As measured, Cs2O (R-3m) has a band gap of 2.0 eV (approximate). We ran HSE06@PBE on Cs2O (cesium monoxide) (space group Pnma, no. 62) and found that its calculated E_gap is 3.08 eV.
We ran GGA-PBEsol on LaPt2SbAs (space group P4/nmm) (remark: without LO-TO splitting) and found that its ω_max(Γ) is 225 cm-1.
We ran GGA-PBEsol on Hf6Co4Cu5Au (space group Amm2, no. 38) (-0.8% uniaxial strain parallel to [001]) and found that its average DOS within approximately ±0.4 eV of the Fermi level is 0.738 states/eV per atom, its energy relative to the unstrained structure is 0.424 meV per atom and its applied uniaxial stress (σ > 0 for tension) is -1.134 GPa.
When PbSnO3 (Fd-3m) is measured, the volume is 15.39 Å³/atom (diffraction). When PbSnO3 (lead metastannate) (space group I4/mcm, no. 140) is calculated with AM05, the cell volume per atom is 13.8 Å3/atom.
We ran GGA-PBEsol on Pt2AgIn4 (space group R-3m, no. 166) and found that its lowest optical phonon frequency at Γ (imaginary shown as negative) is 53.31 cm-1.
When MgTi3Fe4 (space group R-3m, no. 166) is calculated with EAM (force field), the elastic stiffness coefficient c44 is 42.76 GPa, the Hill-averaged Poisson ratio is 0.342, the polycrystalline longitudinal elastic wave velocity vl is 6.096 km s⁻¹, the S-wave velocity of the polycrystalline material is 2.991 km s⁻¹ and the Debye temperature ΘD from the average sound velocity is 407.6 K.
We ran HSE06 hybrid DFT on SrPtGe (space group P213) and found that its calculated E_gap is 0.00 eV.
When Ni5CuSb2 (space group R-3m) (R-3m order with 50% unlike pairs) is calculated with optPBE-vdW, the average DOS within approximately ±0.4 eV of the Fermi level is 0.843 states/eV per atom.
Measurements on HgTe (F-43m) find a volume of 34.01 Å³/atom (diffraction). When wurtzite mercuric telluride is calculated with HSE03, the cell volume per atom is 35.7 Å3/atom.
As measured, PdSi (Pnma) at ambient pressure has a volume of 14.51 Å³/atom (diffraction). When PdSi (palladium monosilicide) (space group Pm-3m, no. 221) (at p = 3 GPa) is calculated with PET-MAD-S 1.6 (machine-learned potential), the cell volume per atom is 13.6 Å3/atom.
When La2RhGa4Ge2 (space group I4/mmm, no. 139) is calculated with GGA-PBEsol, the elastic stiffness coefficient c33 is 169.9 GPa, the elastic stiffness coefficient c44 is 42.19 GPa, the Hill-averaged Poisson ratio is 0.255, the polycrystalline longitudinal elastic wave velocity vl is 4.548 km s⁻¹, the S-wave velocity of the polycrystalline material is 2.607 km s⁻¹ and the Debye temperature ΘD from the average sound velocity is 314.6 K.
When TaW3S4Se4 (space group Imm2, no. 44) (-0.8% (010) biaxial strain) is calculated with r2SCAN+D3(BJ), the calculated E_gap is 0.00 eV.
When BaHgAsF (space group P4/nmm, no. 129) (at p = 3 GPa) is calculated with r2SCAN meta-GGA (remark: doubtful), the lattice parameter c is 9.010 Å.
When Hf4N (space group Cmce, no. 64) (at p = 5 GPa) is calculated with GGA-PBEsol, the calculated E_gap is 0.00 eV.
When SrCaFeSnO6 (space group F-43m) is calculated with GGA-PBEsol, the enthalpy of formation is -2.10 eV per atom.
When Nb3Mo3GaGe (space group R3) (on the lattice of Nb3Mo3SnGe) is calculated with r2SCAN meta-GGA, the average DOS within approximately ±0.2 eV of the Fermi level is 0.609 states/eV per atom, the Voigt–Reuss–Hill shear modulus is 92.45 GPa, the E_VRH is 236.0 GPa, the elastic stiffness coefficient c11 is 296.1 GPa, the elastic stiffness coefficient c12 is 112.4 GPa and the elastic stiffness coefficient c13 is 121.3 GPa.
Measurements on unstrained FeCo2Ge (full-Heusler, Fm-3m) find a saturation moment per atom of 1.435 μB. We ran DFT-LDA on Heusler FeCo2Ge (space group Fm-3m, no. 225) ((110) plane strained biaxially by -3%, remaining dimensions unchanged) and found that its magnetization M is 1.23 μB/atom.
We ran GGA-PBEsol on BaFeSeO6 (space group P312, no. 149) (remark: doubtful: the gap is so narrow that the bands may be inverted) and found that its electron effective mass m* is 4.82 m_e.
When Hf2TiS6 (space group C2/m, no. 12) is calculated with rev-vdW-DF2, the calculated smallest valence-to-conduction band gap at the same k-point is 0.394 eV.
When RbAsCl4 (space group C2, no. 5) is calculated with GGA-PBEsol, the Debye temperature ΘD from the average sound velocity is 86.33 K.
We ran SevenNet-0 (machine-learned potential) on CaPdCu (space group Imma) and found that its incompressibility is 84 GPa.
When BeTl2PbTe4 (space group Fmm2) is calculated with PET-OMat-S (machine-learned potential), the cell volume per atom is 32.7 Å3/atom.
When VCrCo6 (space group P-6m2) is calculated with HSE06 hybrid DFT (remark: doubtful: it includes the strain energy of another functional's geometry), the enthalpy of formation is 0.71 eV per atom.
When ordered Al0.5Ga0.5B2 (space group Fddd, no. 70) is calculated with r2SCAN meta-GGA, the calculated density is 4.340 g/cm3, the mean nearest-neighbour distance is 1.963 Å, the a-axis lattice constant is 6.062 Å, the b-axis lattice constant is 10.50 Å and the lattice parameter c is 13.47 Å.